Simulation summary

[revTPSS] WRu2Pt in Amm2, No. 38, -1% biaxial strain in the (001) plane: V/N = 14.1 Å³/atom
[DFT (PBEsol)] Cd2Zn2Se3Te in P3m1: V/N = 26.5 Å³/atom
[DFT (r2SCAN)] HfPd9Ga2 in P4/mmm, No. 123: V/N = 15.1 Å³/atom
[EAM (force field)] Ti5Al11 in P4mm, +2.4% uniaxial strain along [110]: V/N = 16.8 Å³/atom
[DFT (PBEsol)] TaW2 in Fd-3m: V/N = 17.1 Å³/atom
[PET-OMat-S (machine-learned potential)] Co6Al5Ga3 in Pm, Pm order with 58% unlike pairs: V/N = 13.1 Å³/atom
[DFT (PBEsol)] HgZnSTe in R3m, No. 160: V/N = 26.6 Å³/atom
[DFT (PBEsol)] M-Nb2O5, -2% uniaxial strain along [110]: V/N = 13.9 Å³/atom; vs measured: unstrained Nb2O5 (I4/mmm): volume = 14.29 Å³/atom (diffraction)